Simulation summary

With r²SCAN, we obtain for hexagonal trisodium antimonide (space group P63/mmc) a unit-cell edge length a of 5.330 angstrom and a c-axis length of 9.480 angstrom. Measurements on it find a = 5.366 Å.